1. N2 adsorbed on Si(100)-(2×1), with one OH and one H on each dimer, and every OH on the same side of the row, coverage 0.85 per nm², intact: RPBE-D3//r2SCAN+rVV10 (remark: not checked against measurements) adsorption energy (negative if bound) -0.13 eV
2. hydroxyl-terminated α-Al$_{2}$O$_{3}$(0001), 15.3 bridging OH per nm², reaction O-H* + O-SiH2Cl* → (O)2SiH2* + HCl (later ligand exchange; following O-H* + SiH2Cl2 → O-SiH2Cl* + HCl; the grafted Si is bonded to one O of the surface), 1.37 nm² surface cell: r2SCAN+rVV10 length of the new Si-O bond in the product 1.65 Å
3. amorphous InGaZnO4 of low density (5.24 g/cm³), In atom (bonded to 5 O at 2.06 to 2.26 Å), defect-free, quenched sample 2: r2SCAN (remark: such values missed their lab check, which had only other elements; a learned potential made the glass) quadrupole coupling C_Q of ¹¹⁵In 227 MHz, field-gradient asymmetry η 0.56
4. 3C-SiC (space group F-43m), O on C's site next to a vacancy of Si, 3C polytype, charge +1, spin 3/2, about C3v symmetry, nucleus: Si with 4 C at 1.85 to 1.89 Å, 1.85 Å from the atom with the most spin, mean of 3 alike: HSE06 (remark: a state with opposed spins is lower; not HSE06's ground state; the isotropic part lacks core polarization) principal ²⁹Si hyperfine value (smallest in size) 10.9 MHz, principal ²⁹Si hyperfine value (middle in size) 11.0 MHz, principal ²⁹Si hyperfine value (largest in size) 11.3 MHz
5. model SiOCH: methylated a-SiO$_{2}$, 2.8 Si-CH$_{3}$ nm⁻², 1.4 OH nm⁻², reaction O-H* + Ru(tmm)(CO)3 → O-Ru(CO)3(tmm·H)* (Ru(tmm)(CO)3 = tricarbonyl(trimethylenemethane)ruthenium) at a full inhibitor layer of bis(dimethylamino)dimethylsilane (bound by SiMe2(NMe2)2 + H* → SiC4H12N* + C2H7N; 0.7 per nm²), 10 Pa gas pressure, 1.45 nm² cell: transition-state theory on HSE06-D3(BJ)//r2SCAN+rVV10 (remark: not checked against measurements; one patch of a glass that a learned potential made; the slab may have a lower form; with estimated vibrations) log10 of the rate constant of the reaction from the adsorbed state in s⁻¹ (250 °C) -6.0
6. hydroxylated monoclinic HfO2(-111), with 2.3 terminal OH and 2.3 bridging OH per nm², C atom (in C2F3O2; bonded to 3 F and C) of the adsorbed product of the step OH* + CF3COOH → O2CCF3* + H2O, coverage 0.76 per nm²: HSE06 ΔSCF on r2SCAN+rVV10 geometries (remark: its lab check passed, but had no case like this; the product may have lower forms) core-level C 1s binding energy (from the vacuum level of the adsorbate-free surface, calibrated to one measured line) 297.91 eV
7. Nb-Al compound NbAl$_{3}$ (space group I4/mmm, #139), F in an interstitial position, in equilibrium with F$_{2}$ at 1 bar, compound phases excluded: RPBE on rescaled r2SCAN geometries (remark: not checked against measurements) log10 of the solubility in F atoms per host atom (400 °C) -2.7, log10 of the solubility in F atoms per host atom (800 °C) -3.1
8. gas-phase ion-pair formation e⁻ + PO(OMe)2 → P(OMe)2⁺ + O⁻ + e⁻: r2SCAN-D4//ωB97X-D3(BJ) (remark: not checked against measurements) thermochemical threshold energy at 0 K 10.64 eV
9. interstitial O in amorphous In-Ga oxide (In:Ga = 1:1), at a site where it rests at charge 0 as a peroxide ion, with O bonded to Ga at 1.96 Å, Ga at 2.01 Å, and O bonded to Ga at 1.89 Å: DD-PBE0 (remark: a learned potential made the glass; not checked against measurements, and a related check on crystals missed; a single hole may be bound too weakly; one site in one model) transition level below conduction band (0/-1) 1.04 eV, transition level below conduction band (-1/-2) 1.60 eV, transition level above valence band (0/-1) 2.49 eV, transition level above valence band (-1/-2) 1.92 eV
10. F_O defect in a-In-Ga-Zn-O with a cation ratio of In:Ga:Zn = 3:1:1, fourfold oxygen site, In–O bonds of 2.12, 2.24, 2.34 and 2.37 Å before substitution, ε$_{F}$ at the CBM, ½F$_{2}$ and ½O$_{2}$ as references: HSE06 (relaxed in HSE06) (remark: a learned potential made the glass; not checked against measurements; one site in one model; the ion has left its site, so it's more like an interstitial near a neutral vacancy) formation energy (charge -1) 0.69 eV
11. β-Ga2O3 (space group C2/m), Mg on Ga's site, octahedral Ga site, charge -1: HSE06 distance from Mg to O (the nearest O) 2.00 Å, stretching force constant between Mg and O (the nearest O) 4.4 eV/Å², distance from Mg to O (the 2nd to 3rd nearest O) 2.02 Å, stretching force constant between Mg and O (the 2nd to 3rd nearest O) 3.8 eV/Å², distance from Mg to O (the 4th nearest O) 2.08 Å, stretching force constant between Mg and O (the 4th nearest O) 2.2 eV/Å²
12. bare W(110), reaction Hf(OiPr)4 → C12H27HfO4* + H* (by C-H scission; Hf(OiPr)4 = tetraisopropoxohafnium) at a full inhibitor layer of acetylacetone (enol) (bound by Hacac → C5H7O2* + ½ H2; 2.7 per nm²), 1.48 nm² cell: rev-vdW-DF2//r2SCAN+rVV10 (remark: not checked against measurements) transition-state energy (relative to the separated reactants) 1.53 eV, activation barrier (from the adsorbed state) 2.28 eV, shift of the transition-state energy by the inhibitor (inhibited less uninhibited surface, each at its best site) 4.30 eV, reaction energy (from the separated reactants to the adsorbed products) 0.84 eV
13. V_N near the interfaces of Si$_{3}$N$_{4}$ on polar-terminated GaN, depth 3.9 Å in GaN, interface 1 = Ga-polar (0001) GaN meeting Si$_{3}$N$_{4}$, 4 Ga nearest neighbours: HSE06 (remark: one site in one model) net spin moment (charge state +3) 0.00 μB, shortest distance across the vacancy, Ga-Ga (charge state +3) 3.83 Å
14. step in which adsorbed (CH₃)₂NNH₂ and adsorbed O react to give adsorbed CH₃N(CH₂)NH₂ and adsorbed OH on Mo(110): harmonic transition-state theory on r2SCAN+rVV10//rev-vdW-DF2 (remark: the same calculation in rev-vdW-DF2 missed its lab check on barriers) log10 of the forward rate constant in s⁻¹ (200 °C, per site at unit coverages) -0.5, log10 of the forward rate constant in s⁻¹ (300 °C, per site at unit coverages) 1.7, log10 of the forward rate constant in s⁻¹ (400 °C, per site at unit coverages) 3.3, log10 of the backward rate constant in s⁻¹ (300 °C, per site at unit coverages) 3.9
15. reaction Si(CH3)2(OC(CF3)(CHC(CF3)(O)))* → hfac* + Si(CH3)2* on Ru(0001), hfac: hexafluoroacetylacetonate: rev-vdW-DF2 (remark: this method missed its lab check) activation barrier from the adsorbed reactant 0.43 eV
16. antipolar orthorhombic (Pbca) Hf0.5Zr0.5O2 with Ni on 9.38% of the cation sites and compensating vacancies on 4.69% of the O sites, stress-free, one quasi-random Zr15Hf14Ni3O61 cell: r2SCAN+rVV10 (remark: an electronic state is unsure) volume per cation site 33.09 Å³, net spin moment of the cell (from a start with parallel spins) 6 μB
17. surface reaction Al(CH$_{3}$)$_{3}$(ads) + CuI(ads) → Al(CH$_{3}$)$_{3}$I(ads) + Cu(ads) on Al-terminated θ-CuAl$_{2}$(001): RPBE//rev-vdW-DF2 (remark: this method puts whole depositions too far uphill; the surface itself rearranges) reaction energy (each species adsorbed separately) 0.40 eV
18. gaseous Ni(NH3), name: amminenickel: B2GP-PLYP-D3(BJ)//ωB97X-D3(BJ) (remark: not checked against measurements) anion vertical detachment energy (the anion is in loosely held pieces) 1.47 eV
19. cobalt bromide CoBr$_{2}$ (space group P$\bar{3}$m1, #164): RPBE//rev-vdW-DF2 (remark: open d shells are described poorly without a U; only collinear orders in a small cell were searched) net magnetic moment per formula unit 3 μB, largest atomic moment 2.49 μB; vs expt.: ordered moment = 2.8 μB (for Co, neutron diffraction)
20. (2×1)-reconstructed Si$_{0.5}$Ge$_{0.5}$(100) with each dimer atom capped by a single H, Zr atom (bonded to 4 Cl and H) of intact adsorbed ZrCl4, coverage = 0.82/nm2: r2SCAN on r2SCAN+rVV10 geometries (remark: one random arrangement of the alloy; less sure, as electrons probably drifted into a level that the hole pulls down) Bader charge of Zr (with the core hole, counting its charge) 2.19 e, adsorbate's gain of Bader electrons with the core hole (which overstates the charge transfer) 0.29
21. gas-phase dissociative ionization e⁻ + ZrCl2(OiPr) → ZrCl2⁺ + OiPr + 2 e⁻: PBE0-D3(BJ)//ωB97X-D3(BJ) (remark: not checked against measurements) thermochemical threshold energy at 0 K 12.41 eV
22. gas-phase dissociative ionization e⁻ + BH(NMe2)2 → BH(NMe2)⁺ + NMe2 + 2 e⁻: B2GP-PLYP-D3(BJ)//ωB97X-D3(BJ) (remark: not checked against measurements) thermochemical threshold energy at 0 K 11.06 eV